Calculated properties

With r²SCAN+U, we obtain for β-ferrous molybdate [C2/m, no. 12] a net magnetic moment of 0.00 μB/atom. Calculations on Ti₄ZrN [C2/c, no. 15] with PBEsol+DMFT at 600 K with a fixed double counting, paramagnetic yield a paramagnet's gap by DMFT of 0.0 eV, a mass enhancement by DMFT of 1.17, an electronic heat capacity coefficient γ by DMFT, per formula unit of 11.5 mJ/(mol K²), a largest instantaneous local moment along one axis by DMFT of 1.62 μB and a paramagnet's largest lasting local moment along one axis by DMFT of 0.12 μB. Calculations on the (3 3 1) half-Heusler lithium zinc phosphide surface with r²SCAN+rVV10 yield a surface energy of 0.82 J/m2. With DFT-r2SCAN, we obtain for MoAg₂Te₄O₁₂ [C2/c, no. 15] a net magnetic moment of 0.00 μB/atom. As measured, Y2S3 (P21/m) has a cohesive energy of 5.91 eV per atom (heats of formation). As measured, Y2S3 (monoclinic, P21/m) has a density of 3.87 g/cm³ (theoretical density). Calculations on yttrium sesquisulfide (Y₂S₃) [R-3c, no. 167] with DFT-r2SCAN yield a density of 3.58 g/cm³ and a cohesive energy of 5.81 eV/atom. With DFT-r2SCAN, we obtain for the (1 0 2) TaYN₂ surface [Pnma, no. 62] a work function of 2.50 eV. Calculations on zinc tetraborate (ZnB₄O₇) [Cmcm, no. 63] with a learned potential, quasi-harmonic to first order, on a structure that the potential relaxed and DFT didn't yield a mean linear thermal expansion at 300 K by a learned potential of 3.9 10⁻⁶/K, a mean linear thermal expansion from 300 to 1000 K by a learned potential of 6.1 10⁻⁶/K, a mean Grüneisen parameter at 300 K by a learned potential of 1.00, a thermal pressure coefficient at 300 K by a learned potential of 2.73 MPa/K, a thermal expansion along a at 300 K by a learned potential of 3.3 10⁻⁶/K and a thermal expansion along b at 300 K by a learned potential of 4.6 10⁻⁶/K. With DFT-r2SCAN, we obtain for Ba4Cr3O10 [I4/mmm] a density of 6.42 g/cm³, an energy above competing phases of 98 meV/atom and a cohesive energy of 5.40 eV/atom. With r²SCAN+U+rVV10, we obtain for Fe₉O₁₀ [P-1, no. 2] a net magnetic moment of 0.00 μB/atom. Calculations on BeLiAs [P4/nmm, no. 129] with a fit to the RPA's screening (on r²SCAN's bands) yield an inverse range of the screening of 1.21 Å⁻¹. With DFT-PBEsol, we obtain for the (2 1 -1) V₅Ti surface [C2/m, no. 12] a work function of 3.75 eV. Calculations on the (20-21) surface of La3CuSiS7 [P63] with DFT-r2SCAN yield a surface energy of 0.74 J/m2. Calculations on the (1 1 0) Ba₂OBr₂ surface [Ibam, no. 72] with DFT-r2SCAN yield a surface energy of 0.29 J/m2. Calculations on manganese tetraboride (MnB₄) [Pnnm, no. 58] with DFT-r2SCAN yield a shear modulus of 263 GPa and a Young's modulus of 602 GPa. With r²SCAN+U, we obtain for inverse spinel NFO [Imma, no. 74] a net moment per magnetic atom with spins free to turn of 0.67 μB. With DFT-r2SCAN, we obtain for Fe₂CeH₆ [Cmmm, no. 65] a volume of 8.5 Å³/atom. In the lab, Cu2MgSiSe4 (Pmn21) shows a volume of 21.98 Å³/atom (293 K, diffraction). Calculations on Cu2MgSiSe4 [Pmn21] with r²SCANh yield a volume of 22.0 Å³/atom. With DFT-r2SCAN, we obtain for Ba₄P₂O [I4/mmm, no. 139] a formation energy of -1.68 eV/atom. Experiment gives Mg2SiO4 (Fd-3m) a density of 3.56 g/cm³ (ringwoodite). Calculations on ringwoodite (dimagnesium silicate) with DFT-r2SCAN yield a density of 3.57 g/cm³, an energy above competing phases of 55 meV/atom and a cohesive energy of 5.80 eV/atom. Calculations on Ni₃ZnB₄O₁₀ [P1, no. 1] with derived from the RPA on the spins' coupling (on r²SCAN+U's orbitals) yield a lead of the best antiparallel order over parallel spins by the RPA of 2 meV per magnetic atom. With DFT-r2SCAN, we obtain for barium platinate (BaPtO₃) [P6₃mc, no. 186] a net magnetic moment of 0.00 μB/atom. With DFT-r2SCAN, we obtain for Bi₂PdCs₂ [Cmcm, no. 63] a theoretical band gap of 0.82 eV. With AFQMC on cohesion (against r²SCAN+rVV10), we obtain for Sr2MgP2 [Cmc21] a correction by AFQMC to the cohesive energy of -0.20 eV per atom. With DFT-r2SCAN, we obtain for CoFeSi [Pnma, no. 62] a net magnetic moment of 1.01 μB/atom. With DFT-r2SCAN, we obtain for Bi₂Ge₃Se₆ [R3m, no. 160] a theoretical band gap of 0.00 eV. With DFT-HSE06, we obtain for Al₂GeSe [I-42d, no. 122] a theoretical least direct gap of 2.00 eV and a theoretical band gap with spin-orbit coupling of 1.80 eV. With r²SCAN+rVV10, we obtain for the (01-15) Rb₂PbSe₂O₆ surface [R-3m, no. 166] an ionization energy of 5.38 eV. With DFT-r2SCAN, we obtain for orthorhombic lanthanum indium oxide [Pnma, no. 62] a shear modulus of 63 GPa and a Young's modulus of 167 GPa. With DFT-r2SCAN, we obtain for the (10-12) Mg₃Ca₄H₁₄ surface [P-62m, no. 189] a surface energy of 0.68 J/m2. With DFT-r2SCAN, we obtain for AlGa₂Fe₆ [C2/m, no. 12] a bulk modulus of 156 GPa. Calculations on RuGaO₄ [Cmmm, no. 65] with DFT-r2SCAN yield a shear modulus of 89 GPa and a Young's modulus of 232 GPa. Calculations on CrRb₂F₆ [I4/mmm, no. 139] with DFT-r2SCAN yield a tensile strain at the peak stress of 24 % and an ideal tensile strength along a cube axis of 2.74 GPa.